We ran r2SCAN+rVV10 on the (100) orthorhombic perovskite InLaO3 surface and found that its surface energy is 1.37 J/m^2.

When CuPbOBr in No. 11 is calculated with rev-vdW-DF2, the enthalpy of formation is -0.73 eV/atom.

We ran r2SCAN meta-GGA on CoU2Sb4 in No. 115 and found that its theoretical density is 9.67 g/cm³, its ΔE vs. competing phases is -11 meV/atom, its atomisation energy per atom is 4.20 eV/atom and its N(EF) is 0.73 per eV per atom.

When the (10-11) SnCuTb3S7 surface in No. 173 is calculated with r2SCAN meta-GGA (remark: perhaps lowered by a distortion), the surface energy is 0.83 J/m^2.

We ran rev-vdW-DF2 on CuLi3O2 in No. 224 and found that its theoretical density is 3.52 g/cm³.

When Na4O4H2 in No. 8 is calculated with r2SCAN meta-GGA, the enthalpy of formation is -1.29 eV/atom.

We ran r2SCAN meta-GGA on IrRuP in No. 129 and found that its enthalpy of formation is -0.42 eV/atom.

When Pt2Y2Gd3Sb in No. 121 is calculated with r2SCAN meta-GGA, the cell volume per atom is 26.1 Å³ per atom.

We ran HSE06, with the vacuum from r2SCAN+rVV10 on the (001) TlSbF8 surface in No. 4 and found that its ionization potential from the HSE06 hybrid functional is 12.13 eV and its E_vac − EC (HSE06) is 8.23 eV.

When the (010) surface of Er2Ni2Pb in Cmmm is calculated with RPBE, the N adsorption energy (RPBE) is -0.78 eV.

We ran r2SCAN-D4 geometry with van der Waals radii on Zn(aminopyrazine)(pyrazine)SiF6 at +0.6% strain and found that its free diameter of the channel bottleneck is 3.08 angstrom.

When DyNiSi in Pnma is calculated with r2SCAN meta-GGA (remark: 4f moments left out), the total magnetic moment per atom is 0.00 μB/atom. Measurements on DyNiSi (Pnma) find a saturation moment per atom of 3.033 μB (polycrystal, in a saturating field, 2 K, SQUID magnetization to 50 kOe).

We ran GGA-PBEsol on cation-first AlGaP2 on −1% strained Ge and found that its unsigned barrier strain is 3.01 %.

We ran the study of a defect (r2SCAN+rVV10, against HSE06's band edges, with one trapped carrier's self-interaction removed) on phosphorus at the sulfur position in Be3K2S4 in No. 115 and found that its ΔHf of the defect at EF = E_VBM + Eg/2 in its most favorable growth limit is 0.74 eV.

We ran Quantum ESPRESSO (PBE, charged gate) on H|Si2|F with 14×10¹² holes per cm² and found that its gate electrode voltage is -1.19 V and its CET is 1.73 nm.

When the (105) Pt2Ir2Rh surface in No. 139 is calculated with RPBE, the N adsorption energy (RPBE) is -0.04 eV, the O adsorption energy (RPBE) is 0.72 eV and the nitrogen adsorption energy minus oxygen adsorption energy calculated with the RPBE functional is -0.76 eV.

When the (10-10) InYF6 surface in No. 174 (against: GaAs) is calculated with r2SCAN+rVV10, the VBM depth below vacuum (semi-local functional) is 9.97 eV and the CBM depth below vacuum (semi-local functional) is 4.26 eV.

When BeSi2O5 in No. 37 is calculated with DD-r2SCANH, the calculated band gap is 10.23 eV.

We ran GGA-PBE on ZrN (B1) at N richness 0.2 and found that its avg. workfunction is 2.27 eV and its spread in electron work function (EWF) is 0 meV.

We ran r2SCAN+rVV10 on IrCoNa2S4 in No. 12 and found that its theoretical density is 5.23 g/cm³, its ΔE vs. competing phases is 6 meV/atom and its atomisation energy per atom is 4.24 eV/atom.

When Co3Se8 in No. 148 is calculated with r2SCAN meta-GGA, the total magnetic moment per atom is 0.09 μB/atom.

We ran optB86b-vdW on CdI2-type GeI2 and found that its cell volume per atom is 35.5 Å³ per atom. As measured, GeI2 (P-6m2) has a volume of 32.94 Å³/atom (diffraction).

We ran r2SCAN+rVV10 on the (011) surface of ZrAsTe in Immm and found that its electron work function is 5.08 eV.

We ran G0W0 from r2SCAN on LiClO3 in No. 12 and found that its calculated G₀W₀ gap is 9.63 eV.

When SnLa3 in No. 139 is calculated with GGA-PBE, the enthalpy of formation is -0.45 eV/atom.

We ran r2SCAN+rVV10 on Ru2BaSb2 in No. 139 and found that its theoretical density is 8.04 g/cm³, its ΔE vs. competing phases is 58 meV/atom, its atomisation energy per atom is 4.76 eV/atom and its N(EF) is 0.32 per eV per atom.

We ran ΔSCF r2SCAN with Berry-phase dipoles on the charge-neutral OV centre in cubic (3C) SiC subjected to (+0.4, +0.4, 0)% strain and found that its permanent dipole moment change Δμz is -0.662 D.

When Ba2Zn3O4Cl2 in I4/mmm is calculated with r2SCAN meta-GGA, the theoretical density is 4.72 g/cm³ and the atomisation energy per atom is 4.14 eV/atom.

When alpha-AlLiO2 in No. 166 is calculated with HSE06 hybrid DFT, the calculated band gap is 8.42 eV.

We ran r2SCAN meta-GGA on the (001) surface of ScZrSb in I4/mmm and found that its kinetic barrier to dissociative adsorption of H2 gas with the r2SCAN meta-GGA is 0.66 eV, its energy barrier for H2 dissociation from the molecularly adsorbed state (r²SCAN) is 0.84 eV, its DFT-r2SCAN transition-state energy for bond cleavage in H2 is 0.66 eV, its r2SCAN E_ads(H2, molecular) is -0.17 eV and its r2SCAN dissociative adsorption energy of H2 (adjacent fragments) is 0.24 eV.

When the (001) GaPt5CsTe2 surface in No. 123 is calculated with r2SCAN+rVV10, the electron work function is 1.62 eV.

We ran r2SCAN+rVV10 on the (001) YbRaSbH surface in No. 129 and found that its surface energy is 0.31 J/m^2.